DFT results

At the DFT (r2SCAN) level, KPd3 (Pm-3m) shows an E_f of 0.33 eV atom⁻¹.
According to DFT (r2SCAN), YFeGeSi (Cmcm) has a mean atomic volume of 17.0 Å³/atom.
According to DFT (r2SCAN), FeZrF6 (Fm-3m) has a mean atomic volume of 16.8 Å³/atom.
At the r2SCAN+D4 level, NbTeSe (C2/m) shows an E_f of -0.74 eV atom⁻¹.
At the a Pourbaix diagram (r2SCAN+rVV10, with tabulated energies of ions and oxides) level, BaCdS2 (barium cadmium sulfide) (Pnma) shows a highest atomic fraction in aqueous or gaseous species (excluding O and H atoms) at pH 7 over the potential range −0.7 to 0.7 V of 100 %, a volume ratio of oxygen-containing solid products to the parent phase at its least stable potential between −0.7 and 0.7 V at pH 7 of 0.0 and a highest energy above the Pourbaix hull at pH 7 for potentials from −0.7 to 0.7 V of 2.13 eV atom⁻¹.
According to PBEsol+DMFT at 600 K, paramagnetic, Ba2VWO6 (barium vanadium tungsten oxide) (Fm-3m) (double counting: following, kelvin: 600) has an Eg (DMFT, paramagnetic) of 2.0 eV, a largest long-lived local moment along one axis in paramagnetic DMFT of 2.9 μB and a largest instantaneous local magnetic moment along one axis from DMFT of 2.99 μB.
According to DFT (r2SCAN), Ba2Bi2MnO6 (Imm2) has an E_f of -2.01 eV atom⁻¹.
At the DFT (r2SCAN) level, Ba2TiMoO6 (barium titanium molybdenum oxide) (P4/mmm) shows an E_f of -3.02 eV atom⁻¹.
At the r2SCAN+U level, CoMn2OsO6 (cobalt manganese osmium oxide) (P2_1/c) shows a magnetic moment of 1.10 Bohr magnetons per atom.
At the r2SCAN+rVV10 level, BaRuVF9 (R3m) shows a density of 3.90 g/cc, a formation energy with respect to competing phases of 181 meV per atom and an atomisation energy per atom of 4.71 eV atom⁻¹.
According to DFT (r2SCAN), Ta2RuPtSn2 (P-4m2) has an E_f of -0.47 eV atom⁻¹.
According to r2SCAN+rVV10, Cs2PdSb2 (cesium palladium antimonide) (Cmcm) has a calculated electronic band gap of 0.94 eV.